Simulation summary

Q: What does DFT-PBE give for the (010) surface of Ge₂IrPt (space group Pmc2₁) (film thickness 6.3 Å)?
A: The electron work function is 4.68 eV.

Q: What does DFT-PBEsol give for the (111) surface of HgPt₃ (space group Pm3̄m) (film thickness 6.9 Å)?
A: The electron work function is 5.27 eV.

Q: What does DFT-PBEsol give for the (112̄0) surface of AlN₂W (space group P3m1) (film thickness 4.5 Å)?
A: The electron work function is 3.46 eV.

Task: estimate the rev-vdW-DF2 result for the (001) surface of Co₂Cu (space group P2/m) (film thickness 6.1 Å).
Answer: electron work function 5.13 eV

Task: estimate the DFT-PBEsol result for the (112̄0) surface of rhombohedral CoLaO₃ (film thickness 5.4 Å).
Answer: electron work function 4.53 eV

Q: What does r2SCAN+SOC give for the (100) surface of PbSn₄ (space group I4̄m2) (film thickness 4.7 Å)?
A: The electron work function is 4.20 eV.

Task: estimate the DFT-PBEsol result for a thin (001)-oriented layer of B₄Fe₂Mo (~12 Å thick, outermost Fe replaced by Os).
Answer: electron work function 5.30 eV

Q: What does DFT-PBE give for a 2D form of Se₆VZr₂?
A: The electron work function is 5.51 eV.

Q: What does DFT (LDA) give for the (001) surface of ε-FeSi-type NiSi (film thickness 4.5 Å)?
A: The electron work function is 4.86 eV.
Experimentally, NiSi (Pnma) has a work function of 4.82 eV.

Q: What does DFT-PBE give for the (001) surface of MnP-type IrSi (space group Pnma) (film thickness 6.3 Å)?
A: The electron work function is 4.81 eV.
Experiment gives IrSi (Pnma) a work function of 5.08 eV (photoemission in UHV).

Q: What does DFT (LDA) give for the (010) surface of GeSiW (space group Cmmm) (film thickness 11.9 Å)?
A: The electron work function is 4.59 eV.

Task: estimate the HSE03 result for a (110) film of Mg2Pb (about 10 Å thick, with Si for the outermost Pb) (remark: doubtful: the step to a band edge, which was taken from another method's bands, may not hold here).
Answer: electron work function 3.48 eV

Q: What does DFT-PBE give for the (010) surface of BaNi2As2 (space group C2/m) (8.4 Å film)?
A: The electron work function is 3.79 eV.

Q: What does DFT-PBEsol give for a thin (110)-oriented layer of MoNi (around 11 Å thick, {100} surface in the parent cubic setting, substitutional Pt on the outermost Ni sites)?
A: The electron work function is 4.84 eV.

Q: What does DFT-PBE give for the (110) surface of TaNbWC3 (space group I4mm) (8.8 Å film)?
A: The electron work function is 3.81 eV.

Q: What does DFT-PBE give for the (100) surface of GeSi₃Ti₂ (space group C2) (film thickness 6.4 Å)?
A: The electron work function is 4.22 eV.